Simulation summary

* AuPt2Zn in #119: vdW-DF3-opt1 density of states within about 0.2 eV of the Fermi energy 0.556 states/eV per atom, ⟨vF⟩ 4.497 10⁵ m/s
* chalcopyrite-type zinc silicon diphosphide, -2% strain applied along the [110] axis: DFT (r2SCAN) avg. transverse strain εT 0.453 %
* aluminum orthophosphate (AlPO4) in #82: HSE06+BSE binding energy of the lowest Q = 0 exciton 1.524 eV, 589 nm refractive index with excitonic contributions included 1.481; vs experimental value: AlPO4 (berlinite, hexagonal, P3121): refractive index 1.529 (at 589 nm)
* Au3Pd in #139: DFT-PBEsol (remark: without LO-TO splitting) highest optical phonon frequency at Γ 176 cm^-1
* ClN3Sn in #11: DFT (r2SCAN) hole conductivity effective mass (directional harmonic mean) 0.800 m_0
* K3P2SbSr3 in #189: mBEEF (remark: doubtful) hole conductivity effective mass (directional harmonic mean) 1.177 m_0
* B3CV6 in #38, cell parameters taken from Mo6B3C: DFT-PBEsol minimum optical phonon frequency ω_min at the Γ point (imaginary modes negative) 190.1 cm^-1
* Hg3SSeTe in #4: optPBE-vdW mean atomic volume 31.9 Å^3/atom
* CaS2Y in #123: DFT (LDA) c13 22.19 GPa, c33 227.5 GPa, c44 39.10 GPa, Poisson's ratio (Voigt–Reuss–Hill average) 0.239, longitudinal sound velocity vl (polycrystalline) 6.494 km s⁻¹, polycrystalline transverse sound velocity 3.801 km s⁻¹
* ordered In0.8Ga0.2As in #44: revPBE0 theoretical band gap 0.98 eV; vs experimental value: In0.8Ga0.2As (alloy, zinc blende, F-43m): band gap 0.55 eV (film, 77 K, photoluminescence)
* Ga4InMgSe8 in #216: hybrid DFT (HSE06) bulk modulus B 62 GPa
* Cd3Mn3S2Se4 in #164: hybrid DFT (HSE06) (remark: not the ground state) largest single-site spin moment (m_max) 4.698 μ_B
* Al4HgIn3Zn4 in #107: DFT-PBEsol formation energy 0.05 eV/atom
* Cl6K3Sc in #148, uniaxial ε_[0001] = +2.4%, ε⊥ = 0: hybrid DFT (HSE06) (remark: without LO-TO splitting) highest optical phonon frequency at Γ 277 cm^-1
* wurtzite indium monophosphide in #186, -1.6% strain applied along the [11-20] axis: DFT-PBEsol mean atomic volume 25.2 Å^3/atom; vs experimental value: unstrained InP (F-43m): volume 25.41 Å³/atom (diffraction)
* Al4NiSi in #123: DFT-PBEsol formation energy -0.24 eV/atom